Calculated properties

We ran DFT (r2SCAN) on Ti2CrC3 in Immm and found that its cell volume per atom is 9.7 Å^3/atom.
When Na3CoF6 in P21/c (no spin) is calculated with r²SCAN+U, the cell volume per atom is 11.6 Å^3/atom.
When CdBeTe2 in I-42d is calculated with DFT (r2SCAN), the cell volume per atom is 28.2 Å^3/atom.
We ran DFT-PBE on K2NiP2 in Cmcm and found that its cell volume per atom is 26.4 Å^3/atom. Experimentally, it has a volume of 24.76 Å³/atom (diffraction).
We ran r²SCAN+U on CsMnCrF6 in Imma and found that its cell volume per atom is 16.3 Å^3/atom.
When TiSnO3 in R-3 is calculated with DFT-PBE, the cell volume per atom is 17.7 Å^3/atom.
We ran optB86b-vdW on SnBr2 in Pnma and found that its cell volume per atom is 30.3 Å^3/atom.
When VW2CAs in Cmcm is calculated with DFT (r2SCAN), the cell volume per atom is 13.2 Å^3/atom.
We ran r²SCAN+U on NiVF8 in P-1 and found that its cell volume per atom is 13.2 Å^3/atom.
When Th2C2Br in C2/m (ISPIN = 1) is calculated with r²SCAN+rVV10, the cell volume per atom is 20.6 Å^3/atom.
When Sr4Ni11O25 in P-1 is calculated with r²SCAN+rVV10, the cell volume per atom is 11.3 Å^3/atom.
We ran r²SCAN+rVV10 on RbPaS3 in I4/mcm and found that its cell volume per atom is 28.4 Å^3/atom.
We ran DFT (r2SCAN) on CsKFe2O4 in C222_1 and found that its cell volume per atom is 17.5 Å^3/atom.
We ran r²SCAN+U on MnFeO3 in C2/m and found that its cell volume per atom is 11.3 Å^3/atom.
When Sr2CdBeTe4 in I-42m is calculated with r²SCAN+rVV10, the cell volume per atom is 29.1 Å^3/atom.
We ran r²SCAN+U on perovskite YTiO3 and found that its cell volume per atom is 11.6 Å^3/atom. Measurements on it find a volume of 11.47 Å³/atom (127 K, diffraction).